| Compound | Symmetry | Case | Functional | Remark | Result | expt. |
|---|---|---|---|---|---|---|
| ScFe4P2 | P42/mnm | - | r²SCAN | - | mean phonon frequency (Sc) 188 cm-1; mean phonon frequency (Fe) 201 cm-1; mean phonon frequency (P) 309 cm-1 | - |
| Na(H₃PO₄)(HSO₄) | #4 | CB electrons | r2SCAN + spin-orbit coupling | - | Seebeck coefficient at 900 K (doping 1e+18 per cm³) -555 μV/K; Seebeck coefficient at 900 K (doping 1e+19 per cm³) -358 μV/K; Seebeck coefficient at 900 K (doping 1e+20 per cm³) -172 μV/K | - |
| C15 Laves phase BaRh₂ | - | - | r²SCAN | - | highest phonon frequency 181 cm-1; mean phonon frequency 99 cm-1; Debye temperature of the mean phonon frequency 189 K; widest phonon gap 0 cm-1; zero point energy 18.3 meV/atom; isochoric specific heat at 298 K 0.214 J/(g K) | Debye temperature 178 K (calorimetric, T³ term of the low-temperature heat capacity) |
| SrErCuS₃ | #63 | CB electrons | r2SCAN + spin-orbit coupling | - | Seebeck coefficient at 600 K (doping 1e+18 per cm³) -534 μV/K; Seebeck coefficient at 600 K (doping 1e+19 per cm³) -338 μV/K; Seebeck coefficient at 600 K (doping 1e+20 per cm³) -156 μV/K; Seebeck coefficient at 600 K (doping 1e+21 per cm³) -43 μV/K | - |
| AgInP2Se6 | P-31c | - | r2SCAN+rVV10 | - | rms displacement at 298 K (Ag, c) 0.279 Å; rms displacement at 298 K (Ag, perpendicular to c) 0.179 Å; rms displacement at 298 K (In, c) 0.157 Å; rms displacement at 298 K (In, perpendicular to c) 0.112 Å; rms displacement at 298 K (P, c) 0.126 Å; rms displacement at 298 K (P, perpendicular to c) 0.096 Å | - |
| AgSc(CO₃)₂ | #15 | - | r²SCAN | - | isochoric specific heat at 298 K 0.583 J/(g K) | - |
| Ce₃BeCrS₇ | #173 | at 300 K | r²SCAN | - | lattice thermal conductivity (a) 1.9 W/(m K); lattice thermal conductivity (b) 1.9 W/(m K); lattice thermal conductivity (c) 3.6 W/(m K) | - |
| CdZnO₂ | #156 | - | r²SCAN | - | mean phonon frequency (Cd) 124 cm-1; mean phonon frequency (Zn) 170 cm-1; mean phonon frequency (O) 416 cm-1 | - |
| CaFe₂Si₄O₁₂ | #5 | - | r2SCAN+U | - | rms displacement at 298 K (Si, a) 0.061 Å; rms displacement at 298 K (Si, b) 0.067 Å; rms displacement at 298 K (Si, c) 0.060 Å; rms displacement at 298 K (O, a) 0.079 Å; rms displacement at 298 K (O, b) 0.084 Å; rms displacement at 298 K (O, c) 0.079 Å | - |
| Mg₂GaPN₄ | #31 | at 600 K | r²SCAN | - | lattice thermal conductivity 18 W/(m K); isotopically pure lattice thermal conductivity 19 W/(m K); lattice thermal conductivity in 100 nm grains 9.9 W/(m K); lattice thermal diffusivity 5.6 mm²/s; isochoric heat capacity 3.30 MJ/(m³ K); heat capacity weighted anharmonic linewidth percent of frequency 1.3 | - |
| LiBa₂GaS₄ | #11 | - | HSE | - | electronic permittivity 4.58; refractive index 2.14; birefringence 0.027; reflectance below the gap 0.132; electronic polarisability 25.7 Å³ per formula unit | - |
| Sr₂CaTe₃ | #71 | - | r2SCAN+rVV10 and r2SCAN | - | hole Frohlich coupling 1.53; hole polaron binding 35 meV; hole polaron mass 0.75 m_e; mean longitudinal polar phonon 23 meV | - |
| La3CuSiS7 | P63 | at 300 K | r²SCAN | - | lattice thermal conductivity within one 100 nm grain (a) 1.4 W/(m K); lattice thermal conductivity within one 100 nm grain (b) 1.4 W/(m K); lattice thermal conductivity within one 100 nm grain (c) 2.2 W/(m K) | - |
| Sr₄MnTiO₈ | #65 | at 300 K | r2SCAN+U | - | lattice thermal conductivity (a) 8.1 W/(m K); lattice thermal conductivity (b) 6.3 W/(m K); lattice thermal conductivity (c) 8.1 W/(m K) | - |
| LaP2 | Cc | - | r2SCAN + spin-orbit coupling | The undoped crystal's own electrons and holes change the coefficient by 10 μV/K or more up to 10¹⁸ per cm³ at 600 K and up to 10¹⁹ at 900 K, and the second set's often at heavier doping and lower temperature too. Those values, of which some even have their sign reversed, hang on the gap, and on giving electrons and holes the same relaxation time. r2SCAN usually makes a gap too narrow. HSE06 gives these bands a gap of 1.02 eV | undoped carriers of each sign (600 K) 5.8e+16 per cm³; undoped carriers of each sign (900 K) 1.6e+18 per cm³ | - |
| Nd2Zr2O7 | Fd-3m | at 300 K | r²SCAN | - | lattice thermal conductivity 1.7 W/(m K); isotopically pure lattice thermal conductivity 1.8 W/(m K); lattice thermal conductivity in 100 nm grains 1.4 W/(m K); lattice thermal diffusivity 0.73 mm²/s; isochoric heat capacity 2.38 MJ/(m³ K); heat capacity weighted anharmonic linewidth percent of frequency 7.7 | thermal conductivity 1.42 W/(m K) (pyrochlore, ceramic, 293 K, approximate value) |
| Ba₂Mg₂As₂O | #12 | - | r2SCAN + spin-orbit coupling | - | undoped conductivity over relaxation time (best conducting, 900 K) 0.0011 ×10¹⁸ per Ω m s; undoped conductivity over relaxation time (second, 900 K) 0.00043 ×10¹⁸ per Ω m s; undoped conductivity over relaxation time (third, 900 K) 0.00034 ×10¹⁸ per Ω m s | - |
| BaCuN | #15 | CB electrons | HSE06 + spin-orbit coupling | - | Seebeck coefficient at 300 K (doping 1e+18 per cm³) -344 μV/K; Seebeck coefficient at 300 K (doping 1e+19 per cm³) -159 μV/K; Seebeck coefficient at 300 K (doping 1e+20 per cm³) -46 μV/K | - |
| AgCuS | Pnma | electrons | HSE06 + spin-orbit coupling | - | highest power factor over relaxation time (with a coefficient of at least 100 microvolt per K, 300 K) 4.0 ×10¹⁰ W/(m K² s) | - |
| Zr₂Ni₂GaSb | #122 | - | r²SCAN | - | largest longitudinal e 0.25 C/m²; largest longitudinal d 1.7 pC/N; largest shear d 3.0 pC/N; size of hydrostatic d 0.0 pC/N; largest longitudinal g 7.4 mV m/N; largest thickness coupling k2 0.1 % | - |
| K₃Mn₂Cl₇ | #139 | - | r2SCAN+U+rVV10 | - | percent change of axes for 1 percent of volume (a) 0.33; percent change of axes for 1 percent of volume (c) 0.33 | - |
| CsMgH3 | R-3m | holes | HSE06 + spin-orbit coupling | - | highest power factor over relaxation time (300 K) 18 ×10¹⁰ W/(m K² s); highest power factor over relaxation time (600 K) 37 ×10¹⁰ W/(m K² s); highest power factor over relaxation time (900 K) 47 ×10¹⁰ W/(m K² s) | - |
| Hg2NpO4 | P-1 | - | r2SCAN+rVV10 | - | mean on site force constant (Hg) 132 N/m; mean on site force constant (Np) 601 N/m; mean on site force constant (O) 148 N/m | - |
| Cu₂SiS₃ | #36 | at 600 K | r²SCAN | - | frequency below which heat is carried (50%) 36 cm-1; frequency below which heat is carried (90%) 65 cm-1 | - |